When Hf2PbSrO6 in No. 44 is calculated with DFT-r2SCAN, the volume is 13.7 Å³ per atom.
We ran r²SCAN+rVV10 on Ge2Sn3ZnO6 in P4mm and found that its formation energy is -1.25 eV per atom.
We ran DFT-HSE06 on NbAu3Se3Te in No. 160 and found that its formation energy is -0.42 eV per atom.
When ZnAgKO2 in No. 12 is calculated with DFT-r2SCAN, the volume is 15.5 Å³ per atom.
We ran optPBE-vdW on La3CuZrS7 in P63 (-1.2% biaxial strain in the (10-10) plane) and found that its calculated band gap is 1.94 eV.
We ran DFT-PBEsol on Ag2CaSrAsP in No. 164 ((0001) plane strained biaxially by -1.5%) and found that its energy relative to the unstrained cell is 6.104 meV/atom and its mean in-plane stress, positive in tension is -2.981 GPa.
We ran DFT-r2SCAN on Sc3Cu2Li in P4/mmm (on the lattice of Sc3Cu2Zn) and found that its density of states within about 0.2 eV of the Fermi level is 0.706 states/eV per atom, its shear modulus (Hill average) is 33.43 GPa, its Young's modulus (Hill average) is 87.23 GPa, its elastic constant C11 is 118.2 GPa, its elastic constant C12 is 68.63 GPa and its elastic constant C13 is 56.46 GPa.
When Al2CoRu in No. 123 is calculated with SevenNet-l3i5 (machine-learned potential), the volume is 12.7 Å³ per atom.
When Fr3RbAu4 in Pmmm is calculated with DFT-PBEsol, the lowest optical phonon at the zone centre (negative if imaginary) is 11.69 cm⁻¹.
We ran mBEEF on Cu4ZrCd in No. 216 and found that its volume is 14.2 Å³ per atom.
We ran HSEsol on Hg4BeTe5 in No. 82 ((001) plane strained biaxially by +0.8%) and found that its calculated band gap is 0.51 eV.
We ran rVV10 on HgI2 in No. 12 (cell parameters taken from CdI2) and found that its mean distance to the nearest neighbour is 3.077 Å and its mean distance from the Hg site to its 6 nearest neighbours is 3.077 Å.
When Zn3HgS3Te in No. 160 is calculated with Stillinger-Weber (force field), the bulk modulus is 96 GPa.
In experiments on SrO2 (I4/mmm), the formation enthalpy is -633.4 kJ/mol (298 K). When SrO2 in No. 205 is calculated with DFT-r2SCAN, the formation energy is -2.04 eV per atom.
We ran rev-vdW-DF2 on TiSe2 in No. 166 and found that its bulk modulus is 34 GPa.
When AlCu2 in No. 71 is calculated with DFT (LDA), the density of states within about 0.2 eV of the Fermi level is 0.242 states/eV per atom and the mean Fermi velocity is 10.33 10⁵ m/s.
Experiment gives unstrained ZnGaInO4 (R-3m) a band gap of 3.27 eV (powder, optical gap). We ran DFT-HSE06 on ZnGaInO4 in No. 160 ((11-20) plane strained biaxially by +1.5%) and found that its calculated smallest direct gap is 2.805 eV.
When Ni3CoGe2 in No. 156 is calculated with PET-OMat-S (machine-learned potential), the shear modulus (Hill average) is 47.76 GPa, the Young's modulus (Hill average) is 131.6 GPa, the elastic constant C11 is 281.6 GPa, the elastic constant C12 is 197.2 GPa, the elastic constant C13 is 101.8 GPa and the elastic constant C33 is 271.6 GPa.
When PtIrBa2Se6 in No. 225 (at a pressure of 6 GPa) is calculated with LAK, the density of states within about 0.2 eV of the Fermi level is 1.017 states/eV per atom.
When Se in No. 20 (-1% uniaxial deformation along [010]) is calculated with HSE06+D3(BJ), the electron effective mass is 0.73 electron masses.
When In7AlSb8 in Pmm2 (-3% uniaxial strain along [001]) is calculated with DFT-PBEsol, the density of states within about 0.4 eV of the Fermi level is 0.426 states/eV per atom and the uniaxial stress, positive in tension is -3.351 GPa.
When a 2D slab of Mo2S2SeTe is calculated with DFT (LDA), the calculated band gap is 1.27 eV.
We ran DFT-PBEsol on CaIn2GeO6 in R-3 (remark: without LO-TO splitting) and found that its highest zone-center phonon is 598 cm⁻¹.
When Al2Pt2CoCrTi2 in No. 99 is calculated with DFT-r2SCAN (remark: doubtful), the magnetic moment is 0.15 μB per atom.
We ran DD-r²SCANH on C10H10O4S2 in No. 2 (at a pressure of 6 GPa) and found that its calculated band gap is 4.57 eV.
When C26H10N4 (P-1) at ambient pressure is measured, the volume is 12.45 Å³/atom (100 K, diffraction). When C26H10N4 in No. 2 (at a pressure of 6 GPa) is calculated with r²SCAN+D3(BJ), the volume is 8.5 Å³ per atom.
When TiNb2WSe8 in Pmm2 is calculated with r²SCAN+rVV10, the volume is 22.0 Å³ per atom.
When SbAsTe3 in No. 6 (ordered Pm structure with 50% unlike-atom pairs) is calculated with DFT-r2SCAN, the energy relative to the P21/m order is -2.724 meV/atom.
When SnZnS in No. 156 is calculated with HSEsol, the calculated band gap is 0.00 eV.
When WCrN2 in No. 8 is calculated with TM, the calculated band gap is 0.00 eV.
When Cu3Au-type Cu3Pt is calculated with EAM (force field), the volume is 11.8 Å³ per atom.
We ran r²SCAN+D3(BJ) on C10H18Br2N4S2Sn in P-1 (at 3 GPa) (remark: doubtful: the cells may differ in a second way, such as a distortion that only some of them made, so their differences needn't come from the stated change) and found that its lowest optical phonon at the zone centre (negative if imaginary) is 53.91 cm⁻¹.